Crystal, Symmetry, Functional, V/N [A^3/atom], measured
Tl₂CdGeTe₄, No. 121, hybrid DFT (HSE06), 32.9, "volume = 31.08 Å³/atom (175 K, diffraction)"
K₃Cu₂Mn₂F₁₂, No. 3, r2SCAN+U, 13.9, -
Mg₁₀Si₂Sb₂Te₃, No. 5, DFT (PBE), 28.8, -
KIr₂Sb₂, No. 139, DFT (r2SCAN), 25.4, -
Na₂CuFe₃O₈, No. 12, DFT (r2SCAN), 11.7, -
TlCaI₃, No. 63, DFT (PBE), 41.6, -
Rh₂AlPb, No. 194, DFT (r2SCAN), 17.2, -
platinum(IV) oxide, No. 227, hybrid DFT (HSE06), 13.7, -